Calculated properties

According to r2SCAN, FePdP (P4/nmm) has a volume of 13.8 Å³ per atom. According to r²SCAN+rVV10, Hg2PoTe (P2/m) has a volume of 34.3 Å³ per atom. At the r2SCAN level, Y2Au2In (P4/mbm) shows a volume of 23.4 Å³ per atom. In the lab, TaC (Fm-3m) shows a volume of 11.04 Å³/atom (diffraction). At the r2SCAN level, WC-type tantalum(IV) carbide shows a volume of 11.6 Å³ per atom.